DFT results

formula & space group & case & measured & functional & WF [eV] \\
\hline
orthorhombic MnP & Pnma & (100) slab, film 10.3 angstroms in thickness & - & DFT-PBEsol & 4.91 \\
hexagonal WRh$_3$ & P6$_3$/mmc & (0001) slab, film 8.7 angstroms in thickness & - & BLYP & 4.92 \\
trigonal TiFeS$_2$ & P-3m1 & (10-10) slab, film 8.7 angstroms in thickness & - & DFT-PBE & 4.60 \\
VO2 & - & (100) film, about 9 Å thick & - & DFT-PBEsol & 5.87 \\
hexagonal NbSe$_2$ & P6$_3$/mmc & sheet, 3 ML & NbSe2 (P63/mmc): work function 5.9 eV & PBE+D3(BJ) & 5.58 \\
tetragonal MgFe$_2$O$_3$ & I4/mmm & (001) slab, film 6.4 angstroms in thickness & - & DFT (LDA) & 3.17 \\
orthorhombic RuCoNiSi$_6$ & Imm2 & (100) slab, film 3.8 angstroms in thickness & - & DFT-PBE & 4.69 \\
orthorhombic ordered Ta$_{0.5}$Nb$_{0.5}$N & Imm2 & (100) slab, film 8.9 angstroms in thickness & - & DFT-PBE & 4.25 \\
In3GaSe4 & - & Sn substituting for In (site 3 of 3) in a sheet, 8.33% Sn & - & DFT-PBEsol & 4.15 \\
rhombohedral Sb & R-3m & (0001) slab, film 7.4 angstroms in thickness & Sb (R-3m): work function 4.55 eV (polycrystal, preferred literature value) & DFT-PBEsol & 4.46 \\
marcasite-type CuSe$_2$ & - & (010) slab, film 15.3 angstroms in thickness & - & PBE+D3(BJ) & 4.98 \\
orthorhombic ordered W$_{0.5}$Mo$_{0.5}$Te$_2$ & Pmn2$_1$ & sheet, 1-layer & - & DFT-PBE & 4.32 \\